According to revPBE0, AlAsGa2P2 (space group #25) has a computed width of the largest electronic gap close to E_F of 2.681 eV and a computed energy gap between occupied and unoccupied states of 2.681 eV.
According to B3PW91, phosphorus substituting for antimony (PSb) in RhSbTh (space group #216) (1 in every 8 substituted) has a computed width of the largest electronic gap close to E_F of 1.544 eV and a computed energy gap between occupied and unoccupied states of 1.544 eV.
According to r2SCAN+rVV10, manganese substituting for tantalum (MnTa) in wolframite-type scandium orthotantalate (1 in every 8 substituted) has a computed width of the largest electronic gap close to E_F of 1.666 eV and a computed energy gap between occupied and unoccupied states of 0.377 eV.
At the WC level, a neutral O vacancy (6-fold site) in Ca6PtO8 (space group Fm-3m) (30-atom cell) shows a computed width of the largest electronic gap close to E_F of 1.506 eV and a computed energy gap between occupied and unoccupied states of 0.000 eV.
According to DFT (LDA), ordered Rb2S0.5Se0.5 (space group #166) has a computed width of the largest electronic gap close to E_F of 1.602 eV and a computed energy gap between occupied and unoccupied states of 1.602 eV.
At the DFT-HSE06 level, phosphorus substituting for oxygen (PO) (next to 1 Cd and 3 Zn) in ordered Cd0.2Zn0.8O (space group #82) (1 in every 15 substituted) shows a computed width of the largest electronic gap close to E_F of 1.019 eV, a computed energy gap between occupied and unoccupied states of 1.019 eV, a cell spin magnetic moment of 1 μB and a maximum local spin moment of 0.366 μB.
According to r2SCAN+D4, AlAs2B4P3 (space group #160) has a computed width of the largest electronic gap close to E_F of 0.434 eV and a computed energy gap between occupied and unoccupied states of 0.434 eV.
At the DFT (LDA) level, Mg substituting for Al (6-fold site) in θ-Al2O3 (space group C2/m) (1 in 12) shows a computed width of the largest electronic gap close to E_F of 4.598 eV and a computed energy gap between occupied and unoccupied states of 0.000 eV. As measured, undoped Al2O3 (θ, C2/m) has a band gap of 7.4 eV.
According to TASK, barium substituting for potassium (BaK) in KNaO6Ta2 (space group #225) (1 in every 4 substituted) has a computed width of the largest electronic gap close to E_F of 3.372 eV and a computed energy gap between occupied and unoccupied states of 0.000 eV.
At the B1WC level, neutral xenon in an interstitial position (Xe_i) in BaPbO3 (barium lead oxide) (space group #74) (30-atom host supercell) (remark: doubtful) shows a computed width of the largest electronic gap close to E_F of 0.616 eV.
At the DFT-PBEsol level, a neutral H interstitial in RbH4VO2F4 (space group C2/c) (24-atom cell) shows a computed width of the largest electronic gap close to E_F of 4.213 eV and a computed energy gap between occupied and unoccupied states of 0.000 eV.
At the DFT-HSE06 level, Al6AsN3P2 (space group #6) shows a computed width of the largest electronic gap close to E_F of 0.449 eV and a computed energy gap between occupied and unoccupied states of 0.449 eV.
According to rSCAN, Ti substituting for Bi in Bi4Si3O12 (space group I-43d) (1 in 8) (remark: doubtful) has a computed width of the largest electronic gap close to E_F of 2.401 eV. In the lab, undoped Bi4Si3O12 (I-43d) shows an optical gap of 4.35 eV (single crystal, transmission cut-off wavelength).
According to DFT-HSE06, bismuth substituting for arsenic (BiAs) in As2CaGa2 (space group #194) (3.57% Bi doping) has a computed width of the largest electronic gap close to E_F of 0.433 eV and a computed energy gap between occupied and unoccupied states of 0.433 eV.
According to DFT-HSE06, Ge substituting for As in Ga3AlP2As2 (space group P-4m2) (1 in 8) has a computed width of the largest electronic gap close to E_F of 1.337 eV, a computed energy gap between occupied and unoccupied states of 0.000 eV and a maximum local spin moment of 0.213 μB.
At the B3PW91 level, Fe3Nb3O11S (space group #1) (pair in the far arrangement) (remark: not the ground state) shows a computed width of the largest electronic gap close to E_F of 1.800 eV, a computed energy gap between occupied and unoccupied states of 1.800 eV and a maximum local spin moment of 4.195 μB.